Calculated properties

[r2SCAN+rVV10] Cs2AgSbF6 (P4/nmm), no spin: calculated electronic band gap = 3.2 eV
[DFT (r2SCAN)] hexagonal BiPbRh2 (P-6m2, no. 187): bulk modulus = 127 GPa
[DFT (r2SCAN)] LaCo3B2 (P6/mmm): atomic volume = 11 A^3/atom
[DFT (r2SCAN)] orthorhombic CdPd2Eu2 (Immm, no. 71): E_f = -0.7 eV per atom
[hybrid DFT (HSE06)] rhombohedral NaBiS2 (sodium bismuth sulfide) (R-3m, no. 166): calculated electronic band gap = 2.1 eV [measured: NaBiS2 (alloy, Fm-3m): band gap 1.4 eV (nanostructure, optical absorption)]
[r2SCAN+rVV10] tetragonal FeMnCuTl2Te4 (P4222, no. 93): magnetic moment = 0.0 μB/atom
[DFT (r2SCAN)] hexagonal Cu3Ti2Hf2 (P6/mmm, no. 191) (remark: the magnetic order is undecided): magnetic moment = 0.0 μB/atom
[DFT (PBE)] orthorhombic ZnNi3Lu2Si4 (Ibam, no. 72): calculated electronic band gap = 0.0 eV
[DFT (PBE)] tetragonal Si5B2S (I-42m, no. 121): density ρ = 2.55 g/cc, signed distance to the hull of all other phases (positive above) = 118 meV/atom, cohesive energy per atom = 4.82 eV per atom, density of states at the Fermi energy = 0.05 per eV per atom
[r2SCAN+U] orthorhombic CrAgF4 (Fdd2, no. 43): magnetic moment = 0.0 μB/atom
[r2SCAN+D4] BiSeBr (Pnma): density ρ = 6.71 g/cc, signed distance to the hull of all other phases (positive above) = -21 meV/atom [measured: density 6.94 g/cm³ (298 K, X-ray)]
[r2SCAN+U] cubic FeNiKF6 (F-43m, no. 216): largest atom-resolved magnetic moment = 4.07 μ_B, saturation magnetization = 0.29 T, energy change from FM to the most stable non-FM ordering = -104 meV per magnetic atom
[DFT (r2SCAN)] rhombohedral Ga3NiCoLi3 (R3m, no. 160), without spin polarization: density ρ = 5.84 g/cc, cohesive energy per atom = 3.09 eV per atom, density of states at the Fermi energy = 0.44 per eV per atom
[DFT (r2SCAN)] KNb3Se6 (P6322): largest atom-resolved magnetic moment = 0.41 μ_B, saturation magnetization = 0.00 T, magnitude of the spin polarization at the Fermi level = 0.0 %, energy change from FM to the most stable non-FM ordering = 0.0 meV per magnetic atom
[r2SCANh] orthorhombic LuTaO4 (lutetium tantalate) (Pnc2, no. 30): calculated electronic band gap = 5.1 eV
[DFT (r2SCAN)] rhombohedral SrNiO3 (strontium nickelate) (R-3m, no. 166): E_f = -1.9 eV per atom